Computed values

With N12-SX, we obtain for ordered In₀.₈Ga₀.₂P (I4̄) (under uniaxial strain of -4.5% in the [100] direction, other dimensions fixed) a theoretical band gap of 1.89 eV. Experimentally, unstrained In0.8Ga0.2P (alloy, F-43m) has a band gap of 1.54 eV (single crystal, 300 K, direct, absorption).
With DFT (PBEsol), we obtain for MgHgZn2Te2Se2 (C2) a theoretical band gap of 0.85 eV.
With r2SCAN+SOC, we obtain for IrAl (Pm) a theoretical band gap of 0.00 eV.
Calculations on La3As2P (P-3m1) with DFT (r2SCAN) (remark: doubtful: the gap is so narrow that the bands may be crossed or inverted) yield a theoretical band gap of 0.07 eV.
Calculations on KAs4O6Br (P6/mmm) with r2SCAN0 yield a theoretical band gap of 5.35 eV.
Calculations on ZrAuAl (P63/mmc) (+3% uniaxial strain along [11-20]) with hybrid DFT (HSE06) yield a theoretical band gap of 0.00 eV.
With hybrid DFT (HSE06), we obtain for rock-salt YSb (Fm-3m) a theoretical band gap of 0.00 eV.
Calculations on GeO₂ (Ima2) (+1% uniaxial strain parallel to [100]) with DFT (r2SCAN) yield a theoretical band gap of 4.42 eV. When unstrained GeO2 (rutile, P42/mnm) is measured, the band gap is 4.68 eV.
With AM05, we obtain for B₇N₄Sb₃ (I4̄m2) a theoretical band gap of 0.00 eV.
Calculations on Zr₂S (P6₃/mmc) (-0.75% uniaxial strain parallel to [0001]) with hybrid DFT (HSE06) yield a theoretical band gap of 0.00 eV.
Calculations on ScAu₅Si (P4/mmm) with hybrid DFT (HSE06) yield a theoretical band gap of 0.00 eV.
Calculations on LiVF₆ (C2/m) with DD-PBE0+SOC yield a theoretical band gap of 7.48 eV.
With PBE0, we obtain for In₅AlP₄Sb₂ (P3m1) (+1.5% uniaxial strain parallel to [11̄00]) (remark: doubtful) a theoretical band gap of 0.31 eV.
With HISS, we obtain for MgSc₂Pd₃ (P4/mmm) (remark: doubtful: it relaxed to a cell whose proportions differ from the given one's by over 8%) a theoretical band gap of 0.00 eV.
Calculations on GaTaO4 (Cmmm) with SG4 yield a theoretical band gap of 2.00 eV. As measured, GaTaO4 (P2/c) has a band gap of 4.61 eV (powder, diffuse reflectance).
Calculations on LiLu₂NbO₆ (R3) (in the LiLa₂NbO₆ lattice) with hybrid DFT (HSE06) yield a theoretical band gap of 4.82 eV.
With DFT (LDA), we obtain for ordered MgSi₀.₅Ge₀.₅As₂ (I4̄) a theoretical band gap of 1.08 eV.
Calculations on LaPdMnGe₂ (I4̄m2) (external pressure of 5 GPa) with hybrid DFT (HSE06) yield a theoretical band gap of 0.00 eV.
With hybrid DFT (HSE06), we obtain for Ga2AlN2Sb (P3m1) a theoretical band gap of 0.00 eV.
Calculations on PtTeBr₂ (P2₁/m) with GW (G₀W₀@PBE) yield a theoretical band gap of 1.79 eV.
Calculations on wurtzite CdS (P6₃mc) (+2% uniaxial strain parallel to [0001]) with DFT (PBEsol) yield a theoretical band gap of 1.02 eV. Measurements on unstrained CdS (P63mc) find a band gap of 2.4 eV (295 K).
With WC, we obtain for Cs3AuBr2 (I4/mmm) a theoretical band gap of 2.84 eV.
With hybrid DFT (HSE06), we obtain for 2H-WTe₂ ((0001) in-plane biaxial strain of +2.4%) a theoretical band gap of 0.92 eV. In experiments on WTe2 (6-layer polytype, Pmn21), the band gap is 0.03 eV (film, doped, 2 layers, 10 K, ARPES).
With DFT (r2SCAN), we obtain for WZ AlAs a theoretical band gap of 2.12 eV. Experimentally, AlAs (F-43m) has a band gap of 2.16 eV (298 K).
Calculations on Cd₇S₄Te₃ (Imm2) with hybrid DFT (HSE06) yield a theoretical band gap of 1.39 eV.
With r2SCANh, we obtain for ferroelectric LiTaO₃ (R3c) a theoretical band gap of 5.18 eV. In experiments on LiTaO3 (R3c), the band gap is 4.7 eV.
Calculations on ordered Cd₀.₈Zn₀.₂S (I4̄m2) with PBE0 yield a theoretical band gap of 2.94 eV.
With M11-L, we obtain for Sr₃GeO₅ (P4̄3m) (external pressure of 20 GPa) a theoretical band gap of 3.16 eV.
Calculations on ordered Cs₀.₅RbK₀.₅S (P4̄m2) with hybrid DFT (HSE06) yield a theoretical band gap of 2.91 eV.
With hybrid DFT (HSE06), we obtain for RhCu₇ (P4/mmm) a theoretical band gap of 0.00 eV.
With MS-B86bl, we obtain for BaAg₂SiSe₄ (I4̄2m) ((001) in-plane biaxial strain of +0.5%) a theoretical band gap of 0.49 eV. As measured, unstrained BaAg2SiSe4 (tetragonal, I-42m) has a band gap of 1.83 eV.
With hybrid DFT (HSE06), we obtain for LiSr₂AgAs₂ (P6̄m2) a theoretical band gap of 0.98 eV.